Calculated properties

RPBE run on perovskite barium zirconium sulfide (Pnma, orthorhombic) finished: cell parameter a = 7.229 Å, length of lattice vector b = 10.123 Å, c lattice constant = 7.108 Å [expt.: a = 7.076, b = 9.991, c = 7.027 Å (single crystal, 296 K, single-crystal X-ray diffraction, on the paper's own axes)]
LAK run on TiNiSb (F-43m) (remark: in its own antiferromagnetic order) finished: total magnetic moment per atom = 0.0 μB per atom
revPBE+D3 run on rubidium hexafluorozirconate (P-3m1, trigonal) (remark: the highest polar mode's) finished: TO phonon frequency at Γ = 472 cm^-1
B3LYP run on CsCl-type cesium iodide (Pm-3m, cubic), lattice parameters and atomic positions from r2SCAN+rVV10 finished: computed direct band gap = 5.45 eV [expt.: band gap 6.2 eV]
vdW-DF3-opt2 run on delafossite silver indium oxide (R-3m, rhombohedral) finished: cell parameter a = 3.299 Å, c lattice constant = 18.960 Å [expt.: a = 3.277, c = 18.878 Å (diffraction)]
optB86b-vdW run on cesium tetrachloromercurate (Pnma, orthorhombic) finished: shear modulus of a randomly oriented polycrystal = 3.77 GPa, isotropic Young's modulus = 10.3 GPa, aggregate Poisson's ratio = 0.368, elastic stiffness c11 = 34.8 GPa, elastic stiffness c12 = 8.8 GPa, elastic stiffness c13 = 7.6 GPa
B3LYP run on Au2Ho (I4/mmm, tetragonal) finished: cell parameter a = 3.784 Å, c lattice constant = 9.089 Å [expt.: a = 3.676, c = 8.934 Å (CaC2 type)]
r2SCANh run on ferruccite (sodium fluoroborate) (Cmcm, orthorhombic) finished: ΔH_f = -3.2 eV per atom [expt.: formation enthalpy -1844.7 kJ/mol (298 K)]